{"compound": "BaS₇Tl₄", "space_group": "Pmn2₁, #31", "method": "HSE06", "computed direct band gap [eV]": 1.69}
{"compound": "Be2MoO4", "space_group": "Pnma", "method": "HSE06", "computed direct band gap [eV]": 2.13}
{"compound": "AgBiS2", "space_group": "R-3m", "method": "HSE06", "computed direct band gap [eV]": 1.86, "computed E_gap with SO coupling [eV]": 0.68, "experimental value": "AgBiS2 (cubic distorted rocksalt, Fm-3m): optical gap 0.9 eV (bulk)"}
{"compound": "BaBi₂O₆", "space_group": "P-31m, #162", "method": "HSE06", "computed direct band gap [eV]": 2.88, "computed E_gap with SO coupling [eV]": 2.87, "experimental value": "band gap 2.6 eV (powder, 295 K, diffuse reflectance)"}
{"compound": "K2AgAuS2", "space_group": "C2/m", "method": "r2SCANh", "computed direct band gap [eV]": 3.10, "computed E_gap with SO coupling [eV]": 2.78, "crystal density [g cm⁻³]": 3.71, "formation energy with respect to competing phases [meV/atom]": 16}
{"compound": "O₉Rb₄Re₂", "space_group": "P2₁, #4", "method": "r2SCAN0", "computed direct band gap [eV]": 5.05, "crystal density [g cm⁻³]": 4.73, "formation energy with respect to competing phases [meV/atom]": 33}
{"compound": "Sc₂Se₂Te", "space_group": "Immm, #71", "method": "HSE06", "computed direct band gap [eV]": 2.06}
{"compound": "HgO₇Ti₃", "space_group": "Cc, #9", "method": "HSE06", "computed direct band gap [eV]": 3.63, "computed E_gap with SO coupling [eV]": 3.47, "crystal density [g cm⁻³]": 6.14, "formation energy with respect to competing phases [meV/atom]": 100}
{"compound": "As₂CsInRb₂", "space_group": "Ibam, #72", "method": "HSE06", "computed direct band gap [eV]": 1.03}
{"compound": "BaBiO2I", "space_group": "I41/amd", "method": "HSE06+D3", "computed direct band gap [eV]": 4.26, "crystal density [g cm⁻³]": 7.03, "formation energy with respect to competing phases [meV/atom]": 6}
{"compound": "SiPF7", "space_group": "R3m", "method": "HSE06", "computed direct band gap [eV]": 7.68}
{"compound": "BeZrO3", "space_group": "R-3c", "method": "HSE06", "computed direct band gap [eV]": 6.07}
{"compound": "CdCs₂O₄Si", "space_group": "C222₁, #20", "method": "HSE06", "computed direct band gap [eV]": 4.48}
{"compound": "B₂CaO₄", "space_group": "Pbcn, #60", "method": "HSE06", "computed direct band gap [eV]": 7.21, "crystal density [g cm⁻³]": 2.67, "formation energy with respect to competing phases [meV/atom]": 24, "experimental value": "density 2.7 g/cm³ (orthorhombic)"}
{"compound": "Sc2Zr2GeO6(BO3)2", "space_group": "C2", "method": "HSE06", "computed direct band gap [eV]": 5.31, "computed E_gap with SO coupling [eV]": 5.14}
{"compound": "M-O₄TaY", "method": "HSE06", "computed direct band gap [eV]": 5.91, "experimental value": "optical gap 5.0 eV (single crystal, absorption edge from Tauc plots of polarized transmittance)"}